Simulation summary

With r2SCAN meta-GGA, we obtain for GeLaNi2Sb (P4/nmm, tetragonal) a calculated VBM–CBM gap of 0.00 eV.

Calculations on K2NiSe2 (Immm, orthorhombic) with r²SCAN+rVV10 yield a calculated VBM–CBM gap of 0.74 eV.

With r2SCAN meta-GGA, we obtain for Zr10Bi3Sb3 (P-62m) a calculated VBM–CBM gap of 0.00 eV.

With HSE06 hybrid DFT, we obtain for AlAsNi14 (P4/mmm, tetragonal) a calculated VBM–CBM gap of 0.00 eV.

Calculations on GeHRb (P2_1/m, monoclinic) with HSE06 hybrid DFT yield a calculated VBM–CBM gap of 1.04 eV.

Calculations on NaIn2UCl6 (R3) with HSE06 hybrid DFT yield a calculated VBM–CBM gap of 2.67 eV.

With r²SCAN+U, we obtain for CeFe2O9Sr3 (P-3m1, trigonal) a calculated VBM–CBM gap of 0.00 eV.

Calculations on Pt2ScZn4 (P4_2/mnm, tetragonal) with r2SCAN meta-GGA yield a calculated VBM–CBM gap of 0.00 eV.

Calculations on Cr2Si6W (C222, orthorhombic) with HSE06 hybrid DFT yield a calculated VBM–CBM gap of 1.14 eV.

With r²SCAN+U+rVV10, we obtain for Br5CoCuRb (C2/c, monoclinic) a calculated VBM–CBM gap of 0.79 eV.

With HSE06 hybrid DFT, we obtain for C10H14Cu2N4O8 (P-1, triclinic) a calculated VBM–CBM gap of 4.09 eV.

Calculations on K3Mn2S4 (C2/c, monoclinic) with HSE06 hybrid DFT yield a calculated VBM–CBM gap of 0.00 eV.

Calculations on Mn5P2Si (Immm, orthorhombic) with r2SCAN meta-GGA yield a calculated VBM–CBM gap of 0.00 eV.

Calculations on barium yttrium niobate (C2/m, monoclinic) with HSE06 hybrid DFT yield a calculated VBM–CBM gap of 4.60 eV. Measurements on Ba2YNbO6 (Fm-3m) find a band gap of 3.8 eV (powder, diffuse reflectance).

With r2SCAN meta-GGA, we obtain for AlDyGe (Cmcm, orthorhombic) (remark: 4f levels left out) a calculated VBM–CBM gap of 0.00 eV.

With HSE06 hybrid DFT, we obtain for Br6NaRb2Ti (C2/m, monoclinic) a calculated VBM–CBM gap of 2.53 eV.

With r2SCAN meta-GGA, we obtain for Hf5Ir6Sc (Immm, orthorhombic) a calculated VBM–CBM gap of 0.00 eV.

Calculations on BaP3Th2 (P6_3/mmc, hexagonal) with r²SCAN+rVV10 yield a calculated VBM–CBM gap of 0.00 eV.

With r2SCAN meta-GGA, we obtain for Ge2La7Pt2 (Imm2, orthorhombic) a calculated VBM–CBM gap of 0.00 eV.

With HSE06 hybrid DFT, we obtain for As2BeGaK (C2/m, monoclinic) a calculated VBM–CBM gap of 1.49 eV.

Calculations on AgAuBr4 (C2/c, monoclinic) with HSE06 hybrid DFT yield a calculated VBM–CBM gap of 1.19 eV.

With r2SCAN meta-GGA, we obtain for Dy2Ni2Sn (P4/mbm, tetragonal) (remark: 4f levels left out) a calculated VBM–CBM gap of 0.00 eV.

Calculations on Ca3Mn2O12W2 (P1, triclinic) with r²SCAN+U yield a calculated VBM–CBM gap of 1.32 eV.

With r²SCAN+rVV10, we obtain for As2Ba4O (I4mm, tetragonal) a calculated VBM–CBM gap of 0.93 eV.

With HSE06 hybrid DFT, we obtain for GaNaS3 (P2_1, monoclinic) a calculated VBM–CBM gap of 2.95 eV.

Calculations on K2TlAlF6 (R-3) with HSE06 hybrid DFT yield a calculated VBM–CBM gap of 6.29 eV.

With r2SCAN meta-GGA, we obtain for AlCa2Pt2 (C2/c, monoclinic) a calculated VBM–CBM gap of 0.00 eV.

Calculations on FeO4SnZn (Imma, orthorhombic) with HSE06 hybrid DFT yield a calculated VBM–CBM gap of 0.94 eV.

Calculations on diantimony tritelluride (C2/m, monoclinic) with HSE06 hybrid DFT yield a calculated VBM–CBM gap of 0.58 eV. Experiment gives Sb2Te3 (R-3m) a band gap of 0.3 eV (300 K).

With GW (G0W0@r²SCAN), we obtain for CdMg2S2Se (Cmc2_1, orthorhombic) a calculated VBM–CBM gap of 4.13 eV.

With HSE06 hybrid DFT, we obtain for YbBr2 (Pbcn) a calculated VBM–CBM gap of 3.19 eV.

With r²SCAN+rVV10, we obtain for Cl6KNaNb (P-31c, trigonal) a calculated VBM–CBM gap of 0.40 eV.